{"compound": "SnSb", "space_group": "#107", "method": "r2SCAN+rVV10", "V/N [A^3/atom]": 29.8, "measured": "SnSb (Fm-3m): volume = 28.79 Å³/atom (diffraction)"}
{"compound": "Ba2SrCu", "space_group": "#63", "method": "r2SCAN+rVV10", "ħω_p [eV]": 2.10, "square root of the mean-square Fermi velocity [×10⁵ m/s]": 2.78, "electrical resistivity times electron MFP [×10⁻¹⁶ Ω m²]": 33.6, "smallest principal plasma frequency [eV]": 1.99, "maximum plasma energy ħω_p [eV]": 2.20, "resistivity–mean free path product along the best axis [×10⁻¹⁶ Ω m²]": 29.3}